barium tellurite (BaTeO3) [R3c] by r2SCAN+rVV10 → V/N 17.3 Å³ per atom [experimental value: BaTeO3 (P21/m): volume = 18.76 Å³/atom (diffraction)]